DFT results

We ran optB88-vdW on PtZrS4 (C2/m) ((100) plane strained biaxially by -1.5%) and found that its elastic strain energy is 4.257 meV/atom and its average in-plane stress (σ_xx + σ_yy)/2 (tensile > 0) is -2.208 GPa. We ran PBE on Li2CO3 (lithium carbonate) (C2/m) and found that its V/N is 9.1 Å^3/atom. When Li2CO3 (C2/c) is measured, the volume is 9.88 Å³/atom (diffraction). We ran PBEsol on Al4ZnMgO8 (F-43m) ((111) plane strained biaxially by +1.5%) and found that its conduction-band effective mass is 0.35 m₀. When Ge2N2O (Cmc21) is calculated with LDA (remark: doubtful: it includes the strain energy of another functional's geometry), the E_form is -0.79 eV per atom. We ran PET-OMat-S (machine-learned potential) on Al5Cu4Ir3 (Cmm2) and found that its wavenumber of the lowest-lying optical phonon at the Brillouin zone centre (negative if imaginary) is -72.03 cm⁻¹. We ran PBEsol on an atomically thin sheet of BiSbTe3 and found that its electron affinity (EA) is 4.39 eV. We ran PET-OMat-S+D3(BJ) (machine-learned potential) on WHfO5 (I4mm) (remark: without LO-TO splitting) and found that its highest phonon wavenumber at q = 0 (without LO–TO splitting) is 1003 cm⁻¹. When VScBr6 (P-31m) (at the lattice parameters of ScVCl6) is calculated with PBE+D3(BJ), the density of states N(E) averaged over approximately E_F ± 0.2 eV is 0.663 states/eV per atom, the DOS spin polarization near E_F is 100 % and the maximum site-projected spin moment is 1.687 Bohr magnetons.